Calculated properties

PbSe2Sn (space group Amm2) was studied in DFT (LDA), where its volume equals 25.8 Å³ per atom.
Within PET-OMat-S (machine-learned potential), Cd3SSnTe3 (space group P3m1) is found to have a volume of 35.2 Å³ per atom.
LaRuSi2 (space group Cmcm) was studied in DFT (r2SCAN), where its lowest zone-center optical phonon frequency (negative if imaginary) equals 97.50 cm^-1.
Al5GdNi2 (space group Immm) was studied in DFT (PBEsol), where its density of states N(E) averaged over approximately EF ± 0.2 eV equals 0.341 states/eV per atom, its spin polarisation near the Fermi level equals -7.42 % and its highest spin magnetic moment among all atomic sites equals 6.790 μ_B.
Within MACE-MPA-0 (machine-learned potential), IrLiO6Si2 (space group R3) (remark: without LO-TO splitting) is found to have a highest-frequency Γ mode without LO–TO splitting of 788 cm^-1.
μ-Co7Mo6 (+2.4% uniaxial strain along [0001]) was studied in EAM (force field), where its volume equals 13.8 Å³ per atom. When unstrained Co7Mo6 (R-3m) is measured, the volume is 12.90 Å³/atom (diffraction).
Within DFT (r2SCAN), In4Al3N2P5 (space group R3m) is found to have a mass per unit volume of 4.226 g/cm^3, an average nearest-neighbor distance of 2.292 Å, a cell length a of 3.846 Å, a c of 66.56 Å and a P-site bond length averaged over the 4 nearest neighbours of 2.430 Å.
Within DFT (PBEsol), AgCoTa2 (space group Pmm2) is found to have a mass per unit volume of 14.30 g/cm^3, an average nearest-neighbor distance of 2.735 Å, a cell length a of 2.775 Å, a b-axis lattice constant of 4.542 Å, a c of 4.870 Å and a Ta-site bond length averaged over the 12 nearest neighbours of 2.794 Å.
2H-niobium disulfide (+0.75% biaxial strain in the (0001) plane) was studied in rev-vdW-DF2, where its density of states N(E) averaged over approximately EF ± 0.2 eV equals 0.929 states/eV per atom, its strain energy per atom equals 1.432 meV atom⁻¹ and its average in-plane stress (tensile positive) equals 1.742 GPa.
Within MACE-MPA-0+D3(BJ) (machine-learned potential), C3H7NO2S (space group P212121) is found to have a heat of formation of -0.60 eV/atom. In experiments on it, the formation enthalpy is -534 kJ/mol.
high-pressure clinoenstatite (magnesium metasilicate) (space group C2/c) (-1% biaxial strain in the (100) plane) was studied in DD-RSH-CAM, where its computed direct gap Eg,dir equals 9.178 eV and its median of the energy distribution of optical transitions equals 17.48 eV. Experiment gives unstrained MgSiO3 (enstatite, Pbca) a band gap of 8.8 eV (300 K, normal-incidence specular reflectance).
Within DFT (r2SCAN), PrGaO3 (space group Pm-3m) is found to have a heat of formation of -2.86 eV/atom.